First-principles data

When Sr2Pb2O3S in Fmm2 (-1.6% biaxial strain in the (001) plane) is calculated with HSE06@PBE, the computed band gap is 1.55 eV. We ran HSE on ruthenium iron silicide (RuFe$_3$Si$_4$) in #146 (remark: doubtful: the step to a band edge, which was taken from another method's bands, may not hold here) and found that its computed band gap is 1.22 eV. When Hf3Sn3N8 in R-3m (+1% biaxial strain in the (11-20) plane) is calculated with r²SCAN+rVV10, the computed band gap is 0.50 eV. When tungsten rhenium oxide (WRe$_3$O$_{12}$) in #25 is calculated with rVV10, the computed band gap is 0.00 eV. In the lab, WSSe (P3m1) shows an optical gap of 1.9 eV (film, 1 layer, 0 K, photoluminescence). We ran HSE on WSSe in P-6m2 and found that its computed band gap is 1.24 eV. We ran GGA-PBE on hafnium zirconium titanium nitride (HfZrTi$_2$N$_2$) in #4 ((010) in-plane biaxial strain of -3.6%, no out-of-plane cell relaxation) and found that its computed band gap is 0.00 eV. We ran LDA on VCl2 in C2/m (+3% shear strain between [010] and [001]) and found that its computed band gap is 0.89 eV. When C4 Ge3 Si1 in #215 (+1% [001] uniaxial strain) is calculated with PBE0@PBE, the computed band gap is 3.06 eV. When PbZn4Se5 in I4/mmm (at 3 GPa) is calculated with LDA, the computed band gap is 0.00 eV. As measured, GaP0.75As0.25 (alloy, F-43m) has a band gap of 2.12 eV (300 K, indirect, single-crystal epitaxial film, optical measurement). We ran HSE06@PBE on As1 Ga4 P3 in #8 (+3% [010] uniaxial strain) and found that its computed band gap is 1.69 eV. When copper tin molybdenum sulfide (Cu$_6$SnMoS$_8$) in #6 is calculated with PBE+U, the computed band gap is 0.28 eV. When indium bismuth fluoride (In$_2$BiF) in #129 (biaxial ε$_∥$ = -2.4%, (001) plane) is calculated with PBE+D3(BJ), the computed band gap is 0.00 eV.